Calculated properties

La$_5$GeSi$_2$ (Fmmm, #69), point defect V$_\text{Si}^{×}$, 32-atom supercell
functional: r²SCAN
density of states within about 0.4 eV of the Fermi level: 1.049 states/eV per atom

Zr$_3$S$_3$Se$_2$Te (P3m1, #156)
functional: HSE06+D3(BJ)
remark: doubtful
density of states within about 0.4 eV of the Fermi level: 0.149 states/eV per atom

Al$_4$GaRhSc (P4/mmm, #123), point defect Ga$_\text{i}^{×}$, 28-atom supercell
functional: r²SCAN+SOC
remark: doubtful: a label or description may not fit the structure that was computed
density of states within about 0.4 eV of the Fermi level: 0.338 states/eV per atom

Sr5InAl8 (R-3m)
functional: EV93
density of states within about 0.4 eV of the Fermi level: 0.449 states/eV per atom

TlFe$_2$S$_2$ (I4/mmm, #139), point defect S$_\text{Tl}^{×}$, 25-atom supercell
functional: LDA
density of states within about 0.4 eV of the Fermi level: 0.482 states/eV per atom

MgV2Pd9 (P4/mmm), neutral Pd-on-V antisite, 48-atom cell
functional: r²SCAN+D3(BJ)
remark: doubtful
density of states within about 0.4 eV of the Fermi level: 0.897 states/eV per atom
spin polarisation near the Fermi level: 20.70 %
net spin moment of the cell: 6.18 μB
largest spin moment on one atom: 1.826 μB

RuMnYC$_2$ (I-4m2, #119)
functional: GGA-PBEsol
density of states within about 0.4 eV of the Fermi level: 0.632 states/eV per atom
spin polarisation near the Fermi level: -13.35 %
largest spin moment on one atom: 0.550 μB

Pd$_5$Ti$_2$ (P-1, #2), point defect V$_\text{Ti}^{×}$, 28-atom supercell
functional: r²SCAN
density of states within about 0.4 eV of the Fermi level: 0.677 states/eV per atom

NiInGe (F-43m, #216), point defect V$_\text{In}^{×}$, 24-atom supercell
functional: LDA
density of states within about 0.4 eV of the Fermi level: 0.495 states/eV per atom

A15 SnMo$_3$ (Pm-3n, #223), point defect Lu$_\text{Sn}$, 1 of 8 replaced
functional: HSE12s
density of states within about 0.4 eV of the Fermi level: 0.462 states/eV per atom

VNi5In (P4/mmm), neutral Ni vacancy (12-fold site), 28-atom cell
functional: GGA-PBEsol
density of states within about 0.4 eV of the Fermi level: 0.711 states/eV per atom

Mo$_3$W$_2$Ta$_3$ (R-3m, #166)
functional: HSE
density of states within about 0.4 eV of the Fermi level: 0.474 states/eV per atom

Al$_3$Ni$_5$ (Pbam, #55)
functional: BLYP
density of states within about 0.4 eV of the Fermi level: 0.442 states/eV per atom

MgScNb2N4 (P2/m), neutral Sc-on-Mg antisite, 32-atom cell
functional: GGA-PBEsol
density of states within about 0.4 eV of the Fermi level: 0.321 states/eV per atom

Sc$_3$As$_2$ (Pnma, #62), point defect V$_\text{As}^{×}$ (7-fold site), 40-atom supercell
functional: SG4
density of states within about 0.4 eV of the Fermi level: 0.875 states/eV per atom

Au$_8$TaZr (Cmmm, #65)
functional: r²SCAN+D3(BJ)-ATM
density of states within about 0.4 eV of the Fermi level: 0.484 states/eV per atom

SnCuNb$_2$ (P4/mmm, #123), point defect V$_\text{Cu}^{×}$, 32-atom supercell
functional: GGA-PBEsol
density of states within about 0.4 eV of the Fermi level: 0.546 states/eV per atom

Sc$_5$SeS$_5$ (C2/m, #12)
functional: LDA
density of states within about 0.4 eV of the Fermi level: 0.388 states/eV per atom

Al$_2$InNiIr$_2$Ti$_3$ (Amm2, #38), point defect Ni$_\text{Ir}^{×}$, 27-atom supercell
functional: BLYP
density of states within about 0.4 eV of the Fermi level: 0.534 states/eV per atom

Ba4AgAs (P2/m)
functional: AM05
density of states within about 0.4 eV of the Fermi level: 1.100 states/eV per atom

AgCu$_3$Pd$_6$Sb$_2$ (Cm, #8)
functional: GGA-PBEsol
density of states within about 0.4 eV of the Fermi level: 0.372 states/eV per atom
energy of mixing from Pd3Ag2Sb and Pd3Cu2Sb in the Cmmm structure: 10.34 meV/atom

L10 PtCo (P4/mmm, #123)
functional: r²SCAN
density of states within about 0.4 eV of the Fermi level: 0.837 states/eV per atom
spin polarisation near the Fermi level: -64.25 %
largest spin moment on one atom: 2.119 μB
observed: ordered moment 1.7 μB (for Co, on a powder)

CoCaC (P4/nmm, #129)
functional: GGA-PBEsol
density of states within about 0.4 eV of the Fermi level: 0.422 states/eV per atom

RuTiSr$_2$O$_6$ (Fm-3m, #225), point defect V$_\text{Sr}^{×}$, 40-atom supercell
functional: HSE
density of states within about 0.4 eV of the Fermi level: 0.111 states/eV per atom
spin polarisation near the Fermi level: -100 %
net spin moment of the cell: 10 μB
largest spin moment on one atom: 1.562 μB

AlZn$_2$Pt$_4$La (R-3m, #166), point defect V$_\text{Pt}^{×}$ (4-fold site), 32-atom supercell
functional: GGA-PBEsol
density of states within about 0.4 eV of the Fermi level: 0.418 states/eV per atom

CuYAs$_2$ (C2/m, #12), point defect O$_\text{i}^{×}$, 32-atom supercell
functional: v2-sregTM
density of states within about 0.4 eV of the Fermi level: 0.159 states/eV per atom

Zn$_2$Pt$_9$Nb (P4/mmm, #123), point defect Li$_\text{Zn}$, 1 of 4 replaced
functional: HSE12s
density of states within about 0.4 eV of the Fermi level: 0.522 states/eV per atom

half-Heusler SnAuEr (F-43m, #216)
functional: r²SCAN
density of states within about 0.4 eV of the Fermi level: 1.476 states/eV per atom
spin polarisation near the Fermi level: -92.02 %
largest spin moment on one atom: 2.807 μB

Cr$_2$CaB$_6$ (Immm, #71), point defect N$_\text{i}^{×}$, 27-atom supercell
functional: LDA
density of states within about 0.4 eV of the Fermi level: 0.432 states/eV per atom

Al$_9$Co$_2$Sr (P6/mmm, #191), point defect Fe$_\text{Co}$, 1 of 4 replaced
functional: GGA-PBEsol
density of states within about 0.4 eV of the Fermi level: 0.272 states/eV per atom

MnTaTi$_2$ (P4/mmm, #123), point defect Zr$_\text{Ti}$, 1 of 16 replaced
functional: r²SCAN+SOC
density of states within about 0.4 eV of the Fermi level: 0.955 states/eV per atom

Cu$_3$AsSe$_4$ (P-43m, #215)
functional: optB88-vdW
density of states within about 0.4 eV of the Fermi level: 0.457 states/eV per atom